Computed values

| Compound | Space group | System | Method | Remark | Result | lab value |
|---|---|---|---|---|---|---|
| ordered Ta0.5Nb0.5P | Imm2, no. 44 | Ti(Ta) center, site fraction 1/9 | GGA-PBE | doubtful: it includes the strain energy of another functional's geometry | energy of substitution -0.31 eV | - |
| BaCr2As2 | I4/mmm | (101) surface, 7.6 Å film | GGA-PBEsol | not the ground state | net spin moment 1.14 μB per atom | - |
| molybdenite (MoS2) | P63/mmc, no. 194 | As(S) center, +1.5% biaxial strain in the (0001) plane, 1/16 doping | DFT-LDA | doubtful: it includes the strain energy of another functional's geometry | energy of substitution 2.03 eV | - |
| BiSbI6 | R3, no. 146 | two-dimensional (2D) nanosheet, 3-layer-thick film | PBE+D3(BJ) | - | nearest-neighbor distance averaged over all atoms 3.042 angstrom; thickness between the outermost atoms 17.34 angstrom; mean interlayer distance 6.871 angstrom | - |
| MnPO4 | Cmcm, no. 63 | - | GGA-PBE | - | net spin moment 0.67 μB per atom | - |
| GaSbTe3 | R3m, no. 160 | - | PBE+D3(BJ) | - | E_f -0.15 eV/atom | - |
| MnAu2Al | Fm-3m, no. 225 | (110) surface plane, 8.9-Å-thick slab | GGA-PBE | - | electron work function 4.51 eV | - |
| double perovskite Ba2MgWO6 | Fm-3m | - | PET-MAD-S 1.6 (machine-learned potential) | - | volume 13.3 Å³ per atom | volume = 13.32 Å³/atom (diffraction) |
| CsCl-type SiRu | - | vanadium at the Si position, site fraction 1/16 | GGA-PBE | - | spin polarization P close to the Fermi level 33.65 % | - |
| GeSn3Si2N8 | Pm | - | GGA-PBEsol | - | volume 13.7 Å³ per atom | - |
| ZrPtSi2 | Pmc21, no. 26 | (010) surface plane, 13.9-Å-thick slab | r2SCAN meta-GGA | - | electron work function 3.00 eV | - |
| Pb4TeSSe2 | P4mm, no. 99 | (110) surface plane, 6.1-Å-thick slab | GGA-PBEsol | - | surface energy per unit area 0.16 J m⁻² | - |
| L12-ordered Fe3Pd | - | (111) surface plane, 6.4-Å-thick slab | r2SCAN+rVV10 | - | electron work function 4.84 eV | - |
| TiMo6 | C2/m, no. 12 | (110) surface plane, 8.6-Å-thick slab | GGA-PBEsol | - | DOS within ~0.2 eV of EF 0.911 states/eV per atom | - |
| ordered In0.75Al0.25Te | Cmcm, no. 63 | - | GGA-PBE | doubtful: the gap is so narrow that the bands may be inverted | hole eff. mass (directional harmonic avg.) 0.373 m_e | - |
| Hf3Zr2S9Se | Cm, no. 8 | As(S) center (site 4 of 9), site fraction 1/18 | rVV10 | - | cell parameter a 32.10 angstrom; cell parameter along the b axis 3.687 angstrom; lattice constant c 5.869 angstrom; average distance from the impurity site to the 3 nearest atoms 2.696 angstrom; volumetric strain based on volume per atom -0.240 % | - |
| CdSn2Te3 | P-3m1, no. 164 | neutral Te(Cd) center, relative to the pure elements, supercell of 24 atoms | GGA-PBEsol | doubtful | formation energy 1.05 eV | - |
| Li2AuNiO4 | I-4m2, no. 119 | (100) surface plane, 6.5-Å-thick slab | MACE-MPA-0 (machine-learned potential) | - | surface energy per unit area 0.43 J m⁻² | - |
| Th8Cd3Cu | P422, no. 89 | - | r2SCAN+SOC | - | DOS within ~0.4 eV of EF 1.120 states/eV per atom | - |
| Sc2Ge2S5 | P-3m1, no. 164 | Zr(Sc) center, site fraction 1/8 | optB88-vdW | doubtful: the moment doesn't fit the electron count, so bands are partly filled on this k-mesh | net spin magnetisation per cell 0.887 μB; largest single-site spin moment (m_max) 0.288 μB | - |
| full-Heusler Co2FeSi | - | (110) surface plane, 3.9-Å-thick slab | GGA-PBEsol | - | electron work function 4.87 eV | - |
| ordered Ga0.5Al0.5 | Aem2, no. 39 | (100) surface plane, 18.3-Å-thick slab | LDA (VWN) | - | calculated band gap Eg 0.00 eV | - |
| TiPt3 | - | (111) film, about 9 Å thick, with Pd for the outermost Pt | rVV10 | - | DOS within ~0.2 eV of EF 0.660 states/eV per atom | - |
| ScAlO3 | R-3, no. 148 | (11-20) surface plane, 10.0-Å-thick slab | DFT-LDA | - | electron affinity χ 3.02 eV | - |